{"compound": "tetragonal zinc lead tin phosphide Zn₃PbSn₂P₆", "space_group": "P-4m2", "method": "HSE03", "calculated direct gap Eg,dir [eV]": 0.689}
{"compound": "monoclinic tantalum niobium oxide TaNbO₅", "space_group": "Pm", "system": "+2% biaxial strain in the (001) plane", "method": "HSE06@PBE", "calculated direct gap Eg,dir [eV]": 3.912}
{"compound": "Zn2STe", "space_group": "R3m", "system": "+2.25% uniaxial strain along [0001]", "method": "PBEsol", "calculated direct gap Eg,dir [eV]": 0.192}
{"compound": "trigonal Al₂PAs", "space_group": "P3m1", "method": "WC", "calculated direct gap Eg,dir [eV]": 1.791}
{"compound": "Ge2SiN4", "space_group": "I-42d", "system": "+2% biaxial strain in the (001) plane, other dimensions held", "method": "LDA", "calculated direct gap Eg,dir [eV]": 2.249}
{"compound": "3C-carborundum", "system": "+1% biaxial strain in the (111) plane, other dimensions held", "method": "PBEsol", "calculated direct gap Eg,dir [eV]": 4.361, "observed": "unstrained SiC (cubic, F-43m): smallest direct gap 6.0 eV (300 K)"}
{"compound": "HgZnS2", "space_group": "R3m", "system": "+3% biaxial strain in the (0001) plane", "method": "HSE06@PBE", "calculated direct gap Eg,dir [eV]": 1.234}
{"compound": "orthorhombic hafnium zirconium titanium oxide HfZrTi₂O₈", "space_group": "Imm2", "method": "LAK", "calculated direct gap Eg,dir [eV]": 3.006}
{"compound": "platinum(IV) selenide (PtSe₂)", "system": "2D form, +1% uniaxial strain in its plane, at right angles to a shortest lattice vector", "method": "PBEsol+SOC", "calculated direct gap Eg,dir [eV]": 1.385}
{"compound": "orthorhombic zirconium titanate (ZrTiO₄)", "space_group": "Pmn2₁", "method": "HSEsol", "calculated direct gap Eg,dir [eV]": 3.630, "observed": "ZrTiO4 (alloy, Pbcn): band gap 3.65 eV (diffuse reflectance at room temperature)"}
{"compound": "tetragonal In₄SbAs₂P", "space_group": "P-42m", "system": "-2% biaxial strain in the (110) plane", "method": "PBE", "remark": "doubtful: the gap is so narrow that the bands may be crossed or inverted", "calculated direct gap Eg,dir [eV]": 0.024}
{"compound": "cubic sodium tantalum niobium oxide Na₂TaNbO₆", "space_group": "Fm-3m", "system": "at 12 GPa", "method": "r2SCAN", "calculated direct gap Eg,dir [eV]": 2.513}
{"compound": "CdZn2S3", "space_group": "P3m1", "system": "+3% uniaxial strain along [11-20]", "method": "HSE06@PBE", "calculated direct gap Eg,dir [eV]": 2.303}
{"compound": "tungsten sulfide selenide (WSeS)", "system": "2D form", "method": "PBE", "calculated direct gap Eg,dir [eV]": 1.661}
{"compound": "M'-type yttrium orthotantalate", "system": "-2.25% biaxial strain in the (001) plane, other dimensions held", "method": "HSE06@PBE", "calculated direct gap Eg,dir [eV]": 6.413, "observed": "unstrained YTaO4 (C2/c): optical gap 5.0 eV (single crystal, absorption edge from Tauc plots of polarized transmittance)"}
{"compound": "GeSi4C5", "space_group": "R3m", "method": "mBJ", "calculated direct gap Eg,dir [eV]": 4.296}
{"compound": "cubic perovskite lead(II) titanate", "system": "started as Pm-3m", "method": "GW (G₀W₀@PBEsol)", "calculated direct gap Eg,dir [eV]": 3.105}
{"compound": "Se3As2S11", "space_group": "P-1", "method": "HSE06@PBE", "calculated direct gap Eg,dir [eV]": 1.568}
{"compound": "diamond cubic Si", "space_group": "Fd-3m", "method": "PBE", "calculated direct gap Eg,dir [eV]": 2.555, "observed": "smallest direct gap 3.35 eV (298 K, unstrained, E0' transition at zone centre)"}
{"compound": "Mg3ZnCd2S3Se3", "space_group": "Cm", "system": "+3% uniaxial strain along [010], other dimensions held", "method": "PBE", "calculated direct gap Eg,dir [eV]": 1.489}
{"compound": "tetragonal yttrium scandium gallium nitride YSc₂GaN₄", "space_group": "I4/mmm", "method": "HSE06", "calculated direct gap Eg,dir [eV]": 1.584}
{"compound": "trigonal KAuSeO₆", "space_group": "P312", "method": "GW (G₀W₀@PBE)", "calculated direct gap Eg,dir [eV]": 2.880}
{"compound": "HfTi3O8", "space_group": "Cmmm", "method": "GW (G₀W₀@PBE)", "calculated direct gap Eg,dir [eV]": 3.594}
{"compound": "monoclinic In₄AlPAs₄", "space_group": "Cm", "method": "HSE06@PBE", "calculated direct gap Eg,dir [eV]": 0.775}